NiPtF6 (R-3) / r²SCAN+U, at 300 K with vibrations / atomic volume at room temperature with phonon contributions (r2SCAN+U): 12.20 Å^3/atom [observed: volume = 12.00 Å³/atom (diffraction)]
LiNiPO4 (Pnma) / r²SCAN+U, at 300 K with vibrations / atomic volume at room temperature with phonon contributions (r2SCAN+U): 9.99 Å^3/atom [observed: volume = 9.81 Å³/atom (diffraction)]